ordered Hf₀.₅Ti₀.₅O₂(001) surface (P2₁, monoclinic), 15.1 Å thick layer | GGA-PBEsol | mean NN distance: 1.969 Å | film thickness t from the outermost nuclear positions: 14.35 Å | minimum atomic pair distance r_min: 1.885 Å
WVS4, neutral S vacancy (next to 2 V and 1 W) in a sheet, 36-atom cell | GGA-PBEsol | E_vac − EF: 5.65 eV
MoSSe (Cm, monoclinic), neutral Vac_Mo center (site 2 of 3), 27-atom supercell, referenced to the pure elements | PET-OMat-S+D3(BJ) (machine-learned potential) | ΔEf: 6.00 eV
Hf2ZrS2Se4 (Cm) | rVV10 | K0: 36 GPa
CdGeSe2 (R3m), sheet, 2 layers | rev-vdW-DF2 (remark: doubtful) | E_vac − EF: 5.99 eV
Ga₂CS (R3m, rhombohedral) | revPBE+D3(BJ) | calculated smallest valence-to-conduction band gap at the same k-point: 1.234 eV
PtNiGeSi (Pmn2₁, orthorhombic) | PET-OMat-S (machine-learned potential) (remark: without LO-TO splitting) | highest phonon wavenumber at q = 0 (without LO–TO splitting): 429 cm⁻¹
Mg₂CuAuF₆ (Fm-3m, cubic) | vdW-DF-cx (remark: doubtful: it includes the strain energy of another functional's geometry) | alloy formation enthalpy from the Pm-3m parent compounds MgAuF₃ and MgCuF₃: 1.518 meV atom⁻¹
Sn2GeSeTe2 (P3m1) | GGA-PBEsol | G_VRH: 28.33 GPa | Young's modulus E in the Hill approximation: 70.06 GPa | C11: 90.72 GPa | C12: 21.89 GPa | C13: 30.61 GPa
InAlPSb (Pmm2, orthorhombic), neutral P_Al center, 32-atom supercell, referenced to the pure elements | PET-OMAD-S (machine-learned potential) | ΔEf: 1.94 eV
Co₂NiAl (I4/mmm, tetragonal) | GGA-PBEsol | D(E) averaged from about 0.4 eV below to about 0.4 eV above EF: 1.189 states/eV per atom | near-EF spin polarization: -53.42 % | maximum atom-resolved spin moment: 1.110 μ_B
InBP₂ (P3m1, trigonal) | GGA-PBEsol (remark: without LO-TO splitting) | highest phonon wavenumber at q = 0 (without LO–TO splitting): 699 cm⁻¹
Te (C2, monoclinic), neutral Vac_Te center (site 2 of 2), in-plane strain: -2% biaxial, plane: (11-20), cell size: 24 atoms, μi = μi(pure element) | PBE+D3 (remark: doubtful: it includes the strain energy of another functional's geometry) | ΔEf: 0.73 eV
Ga2TeSe (R3m), sheet, 4 layers | r2SCAN+D3(BJ)-ATM | energy of cleavage: 0.23 J m⁻²
orthorhombic TiNiSi(001) surface (Pnma, orthorhombic), 3.5 Å thick layer | GGA-PBEsol | D(E) averaged from about 0.2 eV below to about 0.2 eV above EF: 1.178 states/eV per atom
ordered Sn₀.₅Ge₀.₅F₂ (P2₁, monoclinic) | DFT-LDA (remark: doubtful: it relaxed to a cell whose proportions differ from the given one's by over 8%) | formation energy from the elements: -2.40 eV/atom
WMoO4 (P-6m2) | HSE06@PBE | calculated widest band gap in the vicinity of the Fermi level: 1.228 eV | calculated ε(lowest unoccupied) − ε(highest occupied): 1.228 eV
Mo2C (Pbcn), (010) surface, 12.1 Å film | revPBE | E_vac − EF: 3.61 eV [lab value: Mo2C (phase not stated): work function = 4.74 eV]
rocksalt InP(110) surface (Fm-3m, cubic), 7.8 Å thick layer | GGA-PBE | E_vac − EF: 4.86 eV [lab value: InP (F-43m): work function = 4.65 eV ((110) face)]
PbCaH₄(100) surface (Pmn2₁, orthorhombic), 9.0 Å thick layer | GGA-PBEsol | film thickness t from the outermost nuclear positions: 9.520 Å | minimum atomic pair distance r_min: 2.005 Å
Pt₂Ga₃ (P-3m1, trigonal), Au_Pt center, site fraction 1/12 | GGA-PBEsol (remark: doubtful) | substitution energy: 1.07 eV
MoW₂Sn₆ (C222, orthorhombic) | GGA-PBE (remark: doubtful: the gap is so narrow that the bands may be crossed or inverted) | calculated Eg: 0.11 eV
ordered Ga₀.₅In₀.₅N (C2/m, monoclinic) | GGA-PBEsol | D_calc: 8.036 g/cm^3 | mean NN distance: 2.187 Å | average bond length from Ga to its 6 closest atoms: 2.154 Å
MoW₂Se₃Te₃ (Cm, monoclinic) | r2SCAN+D3(BJ) | hole effective mass (harmonic mean over directions): 1.185 mₑ | alloy formation enthalpy from the R3m parent compounds MoSeTe and WSeTe: -2.001 meV atom⁻¹
Ta₂NbGe₄Si₂(001) surface (C222, orthorhombic), 20.0 Å thick layer | PET-OMat-S (machine-learned potential) | surface formation energy: 1.40 J m⁻²
B20 PtAl(001) surface (P2₁3, cubic), 9.7 Å thick layer | GGA-PBE | D(E) averaged from about 0.2 eV below to about 0.2 eV above EF: 0.325 states/eV per atom
Cs3CuO (P63/mmc) | r²SCAN | conduction-band effective mass: 0.56 mₑ
Nb₂WCN₂(11-20) surface (P3m1, trigonal), 5.9 Å thick layer | GGA-PBE | E_vac − EF: 4.18 eV
MoReS₄ (Cm, monoclinic), atomically thin sheet, 1 layer thick | DFT-LDA | E_vac − EF: 4.78 eV
δ-Ni₂Al₃(10-10) surface (P-3m1, trigonal), 10.5 Å thick layer | GGA-PBE | E_vac − EF: 4.60 eV
K2BrCl (P4/mmm) | HSE | calculated widest band gap in the vicinity of the Fermi level: 6.042 eV | calculated ε(lowest unoccupied) − ε(highest occupied): 6.042 eV
ordered Mg₀.₇₅Zn₀.₂₅O(11-20) surface (R-3m, rhombohedral), 7.5 Å thick layer | HSE | calculated Eg: 2.81 eV